When AlAuBr4 in R-3m, No. 166 is calculated with r2SCAN+D3(BJ)-ATM+SOC (remark: doubtful: it includes the strain energy of another functional's geometry), the ΔE_f is -0.52 eV/atom.
When a 2D sheet of OSn (biaxial strain ε_∥ = -2%) is calculated with SevenNet-l3i5 (machine-learned potential) (remark: without LO-TO splitting), the highest phonon wavenumber at q = 0 (without LO–TO splitting) is 424 cm-1.
In experiments on O3RuSr (Pnma), the ordered moment is 1.4 μB (for Ru, neutron powder diffraction). When cubic O3RuSr in Pm-3m, No. 221 is calculated with DFT-LDA, the near-Fermi-level density of states (DOS, window half-width ≈ 0.2 eV) is 0.727 states/eV per atom, the spin polarization P close to the Fermi level is 10.35 % and the maximum local spin moment is 0.741 μB.
When C3Li2Sn2 in R3m, No. 160 (at p = 2 GPa) is calculated with r²SCAN, the near-Fermi-level density of states (DOS, window half-width ≈ 0.2 eV) is 0.298 states/eV per atom.
When B8Re3W in Imm2, No. 44 is calculated with PET-OMAD-S (machine-learned potential) (remark: without LO-TO splitting), the highest phonon wavenumber at q = 0 (without LO–TO splitting) is 769 cm-1.
We ran HSE06@PBE on a sheet of Bi2Sb4Se6Te3 (+1.2% biaxial strain in its plane) and found that its theoretical minimum direct band gap is 1.419 eV.
We ran PBE+D3(BJ) on P-Cu2S4W and found that its lowest Γ-point phonon frequency excluding acoustic modes (imaginary reported as negative) is 90.89 cm-1 and its one-third of the trace of the high-frequency dielectric tensor is 6.412.
When AsHgNa in P4/nmm, No. 129 is calculated with SevenNet-0 (machine-learned potential) (remark: doubtful: it relaxed to a cell whose proportions differ from the given one's by over 8%), the elastic constant C11 is 21.91 GPa, the elastic constant C12 is 23.80 GPa, the elastic constant C13 is 24.35 GPa, the elastic constant C33 is 41.21 GPa and the elastic constant C44 is 7.17 GPa.